First-principles data

Sc$_{3}$NiAs$_{2}$ in Pnma / r²SCAN / volume: 18.1 Å³/atom
sphene (calcium titanium silicate) in C2/c / r2SCAN+rVV10 / volume: 11.4 Å³/atom; vs experiment: volume = 11.45 Å³/atom (diffraction)
Ti$_{2}$O$_{3}$ (titanium sesquioxide) in Fddd, spin polarisation off / r²SCAN / volume: 10.5 Å³/atom; vs experiment: Ti2O3 (R-3c): volume = 10.44 Å³/atom (diffraction)
Er$_{2}$FeCo$_{2}$ in Immm / r²SCAN / volume: 17.3 Å³/atom
CaYAlO$_{4}$ (CALYO) in I4mm / r²SCAN / volume: 11.2 Å³/atom
Cs$_{2}$Pd$_{3}$ in C2/m / r²SCAN / volume: 41.1 Å³/atom
Rb$_{2}$Mg$_{3}$H$_{8}$ in R$\bar{3}$m / r²SCAN / volume: 15.7 Å³/atom
MnNi$_{2}$ in Cmmm / r²SCAN / volume: 11.5 Å³/atom
ZrV$_{2}$O$_{7}$ (zirconium vanadate) in Pa$\bar{3}$ / r2SCAN+U / volume: 17.7 Å³/atom
PaNiP in P6$_{3}$/mmc / r²SCAN / volume: 16.7 Å³/atom
K2NaOBr in No. 123 / r²SCAN / volume: 25.0 Å³/atom
La$_{2}$Ir$_{2}$O$_{7}$ in Fd$\bar{3}$m / r²SCAN / volume: 13.1 Å³/atom